Calculated properties

Task: estimate the PET-OMat-S (machine-learned potential) result for MoFeCuMg(1 1 0) surface [P4mm] (7.5 Å thick).
Answer: surface energy 1.4 J/m2

Q: What does DFT-PBE give for the (11-20) surface of Ga2S3 (digallium trisulfide) [R-3c] (12.4 Å thick)?
A: The ionization potential is 6.5 eV.

Q: What does vdW-DF2 give for hexagonal lanthanum sesquioxide?
A: The volume is 18 Å³/atom.
In experiments on La2O3 (Ia-3), the volume is 18.62 Å³/atom (diffraction).

Q: What does SCAN give for the (10-11) surface of Ge (germanium) [P63/mmc] (9.3 Å thick)?
A: The work function is 4.5 eV.
In experiments on Ge (Fd-3m), the work function is 4.5 eV (contact potential).

Task: estimate the revPBE result for TaW [Pm].
Answer: calculated band gap 0.0 eV

Q: What does RPBE give for a phosphorus-on-sulfur substitution (site 3 of 6) in MoWS3Se [P3m1] (doped with 16.7% phosphorus)?
A: The calculated gap between filled and empty levels is 0.000 eV.

Q: What does DFT-PBE give for a gallium-on-tin substitution (site 2 of 3) in Sn3Si5 [Amm2] (substituted fraction x = 1/12) (remark: doubtful: it includes the strain energy of another functional's geometry)?
A: The substitution energy is -0.5 eV.

Task: estimate the DFT-PBE result for NaBaP [P-62m].
Answer: calculated band gap 0.9 eV